With GLLB-SC, we obtain for zinc-blende boron monoarsenide a reciprocal of the direction-averaged inverse hole effective mass of 0.232 m₀.

With PW91, we obtain for B2 WMo (Pm3̄m) (remark: doubtful) an average Fermi velocity of 6.003 10⁵ m/s.

With PBE0, we obtain for BN (F-43m) a calculated Eg of 6.64 eV. When it is measured, the band gap is 6.4 eV (zincblende, 300 K).

Calculations on face-centered cubic elemental lithium with GGA-PBEsol yield an incompressibility of 14 GPa. As measured, Li (phase not stated) has a bulk modulus of 12.17 GPa (150 K, average of several measurements).

With DFT-LDA, we obtain for PtAuCu₆ (Fm3̄m) an E_f of -0.08 eV/atom.

Calculations on B1 titanium(IV) carbide (+1.6% biaxial strain in the (001) plane) with GGA-PBEsol yield a basal-plane ρλ of 23.52 10⁻¹⁶ Ω m², a product of resistivity and electron mean free path along the c direction of 24.55 10⁻¹⁶ Ω m², an E(ε) − E(0) of 9.159 meV per atom and a mean in-plane normal stress in the tension-positive convention of 9.046 GPa.

Calculations on SrGe4 (I4/mmm) with GGA-PBEsol yield a stiffness matrix element C11 of 116.5 GPa, a stiffness matrix element C12 of 32.51 GPa, a stiffness matrix element C13 of 41.18 GPa, a stiffness matrix element C33 of 56.83 GPa, a stiffness matrix element C44 of 6.91 GPa and a direction-averaged Drude plasma frequency of 6.449 eV.

Calculations on AuAg2Sn (P-6m2) with r²SCAN (remark: doubtful) yield a bulk resistivity at room temperature of 15.3 μΩ·cm.

With PET-OMAD-S (machine-learned potential), we obtain for lithium fluoride (at 15 GPa) an average volume per atom of 6.9 Å³/atom. Experiment gives LiF (Fm-3m) at ambient pressure a volume of 8.17 Å³/atom (diffraction).

Calculations on zinc telluride (-1% biaxial strain in the (110) plane) with PBEsol+D3(BJ) yield a reciprocal of the direction-averaged inverse hole effective mass of 0.196 m₀, an E(ε) − E(0) of 1.772 meV per atom and a mean in-plane normal stress in the tension-positive convention of -1.046 GPa. Experiment gives unstrained ZnTe (F-43m) a hole mass of 0.65 m_e (298 K).

With LDA (VWN), we obtain for InAlN₂ (R3̄m) (+3.38% shear strain between [1-100] and [0001]) (remark: doubtful) a reciprocal of the direction-averaged inverse hole effective mass of 0.682 m₀.

With DFT-LDA, we obtain for InB₃P₄ (I4̄2m) an average volume per atom of 14.0 Å³/atom.

With GGA-PBE, we obtain for AlBPSb (P3m1) (+2.4% uniaxial strain along [0001]) a calculated Eg (direct) of 1.383 eV.

Calculations on hexagonal lanthanum oxysulphide (P3̄m1) with r²SCAN+rVV10 yield a calculated Eg (direct) of 3.615 eV.

Calculations on V₂MoB₆ (R3̄m) with GGA-PBEsol yield an E_f of -0.64 eV/atom.

Calculations on MgZnO₂ (P4/mmm) (+1.6% biaxial strain in the (110) plane) with DFT-LDA yield a calculated Eg (direct) of 2.775 eV. In the lab, MgZnO2 (alloy, P63mc) shows a band gap of 4.5 eV (film).